DFT results

BaLa2SnTe2 [P-3m1] by r2SCAN -> bulk modulus 43 GPa
AlWO4 [P21/m] by r2SCAN+U -> bulk modulus 129 GPa
RhSCl [P63mc] by r2SCAN -> bulk modulus 27 GPa
AgIn2AsTe2 [I-4m2] by r2SCAN+rVV10 -> bulk modulus 49 GPa
tin(II) chloride phosphate (Sn2(PO4)Cl) [Ama2] by r2SCAN+rVV10 -> bulk modulus 39 GPa
FeGa2Ti6O6 [C2/m] by r2SCAN -> bulk modulus 168 GPa
CrMoO3 [R3c] by r2SCAN+U -> bulk modulus 212 GPa
KBa2RuNb2O9 [P63/mmc] by r2SCAN -> bulk modulus 163 GPa
tetragonal Mn3Ge by r2SCAN -> bulk modulus 122 GPa [experiment: Mn3Ge (hexagonal kagome, antiferromagnetic, P63/mmc): bulk modulus = 65.9 GPa (single crystal, 300 K, resonant ultrasound spectroscopy)]
TaReB4 [Pmma] by r2SCAN -> bulk modulus 307 GPa
NiCu3 [Pm-3m] by r2SCAN -> bulk modulus 179 GPa
chalcopyrite magnesium germanium phosphide by r2SCAN -> bulk modulus 71 GPa
MgTi5Cr6Ge6 [Amm2] by r2SCAN -> bulk modulus 111 GPa
zirconium nitride (ZrN) [P63/mmc] by PBEsol -> bulk modulus 245 GPa [experiment: ZrN (Fm-3m): bulk modulus = 248 GPa]
Y2Cu2O5 [I41/amd] by r2SCAN+U -> bulk modulus 145 GPa
Ti2VCN2 [I4/mmm] by r2SCAN -> bulk modulus 281 GPa
LiCuMgCrO4 [P2/m] by r2SCAN+U -> bulk modulus 157 GPa
PtGaO2 [R-3m] by r2SCAN -> bulk modulus 220 GPa
Mo2Si2O7 [P21/c] by r2SCAN+U -> bulk modulus 165 GPa
ordered ZnSb0.5As0.5 [P212121] by r2SCAN+rVV10 -> bulk modulus 65 GPa
CuRhS2 [P3m1] by r2SCAN -> bulk modulus 121 GPa
spinel CdCr2Se4 [Fd-3m] by r2SCAN+rVV10 -> bulk modulus 76 GPa [experiment: bulk modulus = 81 GPa (powder, 300 K, synchrotron XRD in helium)]
AcFe2Ge2 [I4/mmm] by PBEsol -> bulk modulus 109 GPa
Ti12W16C19 [R3m] by r2SCAN -> bulk modulus 299 GPa